Simulation summary

HSE12 gives tetragonal BaO₂ (I4/mmm) a calculated Eg of 4.28 eV. DFT (PBEsol) gives a Ga atom occupying a Ge lattice site (GaGe) (site 5 of 8) in Sn₃Ge₈Si₃ (Cm) (1 of 16 replaced) (remark: doubtful: it relaxed to a cell whose proportions differ from the given one's by over 8%) a substitution energy of -0.04 eV. r2SCAN meta-GGA predicts that the (101) surface of Sc3Cu2Al (P4/mmm) (6.1 Å film) has a surface energy per unit area of 1.65 J m⁻². MS0 gives a neutral N vacancy (VN) (site 1 of 2) in K₃CuC₄N₄ (R3c) (24-atom host supercell, chemical potentials taken from the elemental phases) (remark: doubtful: it includes the strain energy of another functional's geometry) a formation energy E_f of 5.71 eV. BLYP predicts that a (100) slab of Sr₂Zr₂Sb₂OF₂ (I4/mmm) (film 8.6 angstroms in thickness) has an electron work function of 1.59 eV. DFT-LDA gives a (100) slab of Ti₅ZnGa₂ intermetallic (I4/mmm) (film 9.9 angstroms in thickness) an electron work function of 3.68 eV. rVV10 gives an isolated sheet of AsSBr (P2₁/m) (number of layers: 2) an electron affinity χ of 5.09 eV. HSE06 hybrid DFT gives GdPd2In (Fm-3m) (remark: doubtful: it includes the strain energy of another functional's geometry) an E_form of -0.92 eV atom⁻¹. r2SCAN meta-GGA gives neutral antisite Ca on the Ga sublattice (CaGa) in CaIn₆Ga intermetallic (P4/mmm) (supercell size: 32 atoms) a density of states within about 0.4 eV of the Fermi energy of 0.426 states/eV per atom. HSE06 hybrid DFT gives a (110) slab of Ti₃MoCu₂ intermetallic (P4/mmm) (film 8.9 angstroms in thickness) (remark: doubtful: it includes the strain energy of another functional's geometry) a surface energy per unit area of 2.08 J m⁻². DFT (PBEsol) predicts that barium niobium oxide (Ba₂Nb₂O₇) (C2/m) has a calculated maximum bandgap in the neighbourhood of the Fermi energy of 4.348 eV and a calculated occupied-unoccupied gap of 4.348 eV. r2SCAN+D3(BJ)-ATM predicts that a Bi atom occupying an As lattice site (BiAs) in Th3P4-type Pa₃As₄ (1 of 16 replaced) has a density of states within about 0.4 eV of the Fermi energy of 1.675 states/eV per atom. rVV10 gives a Ta atom occupying a Hf lattice site (TaHf) in Be₁₇Hf₂ intermetallic (R3̄m) (1 of 4 replaced) a density of states within about 0.4 eV of the Fermi energy of 0.158 states/eV per atom. HSE06 hybrid DFT gives Mg substituting for Au in LaAuO3 (P21/m) (1 in 6) a calculated maximum bandgap in the neighbourhood of the Fermi energy of 2.840 eV, a calculated occupied-unoccupied gap of 0.059 eV, a M_tot per cell of 1 Bohr magnetons and a maximum site-projected spin moment of 0.268 Bohr magnetons. When ZrS2 (P-3m1) is measured, the ionisation energy is 6.9 eV (single crystal, (001) face, photoemission threshold). HISS predicts that an isolated sheet of zirconium sulfide (ZrS₂) (R3̄m) (number of layers: 3) has an ionisation energy of 7.51 eV. DFT (PBEsol) gives a Co atom occupying a Ta lattice site (CoTa) in tantalum silicide (TaSi₂) (P3₁12) (1 of 9 replaced) a density of states within about 0.4 eV of the Fermi energy of 0.327 states/eV per atom. HSE06 hybrid DFT predicts that the (110) surface of TiTaMo2 (P4mm) (4.4 Å film) has an electron work function of 4.46 eV. HSE06 hybrid DFT gives Ag₃Zn₃Al intermetallic (P6₃/m) a calculated Eg of 0.00 eV. HSE06 hybrid DFT predicts that CaZnGe₂N₄ (I4̄) has an average electron effective mass of 0.22 mₑ. r2SCAN meta-GGA gives the (110) surface of VCu2 (I4/mmm) (8.8 Å film) an electron work function of 4.34 eV. r2SCAN meta-GGA gives a neutral Sr vacancy (VSr) (6-fold site) in strontium indium phosphide (Sr₈In₂P) (P1̄) (supercell size: 33 atoms) a largest displacement magnitude among host-lattice atoms of 1.252 Å. r2SCAN meta-GGA gives a Ru atom occupying a Sn lattice site (RuSn) in fluorite-type PtSn₂ (1 of 16 replaced) (remark: doubtful) a substitution energy of 1.74 eV. HISS gives a Sn atom occupying a Si lattice site (SnSi) (site 4 of 4) in titanium molybdenum silicide (Ti₃Mo₂Si₃) (Amm2) (8.33% Sn doping) a density of states within about 0.4 eV of the Fermi energy of 0.382 states/eV per atom. DD-r2SCANH predicts that PbZn₂CdSSe₃ (Pmm2) has a calculated Eg of 1.79 eV.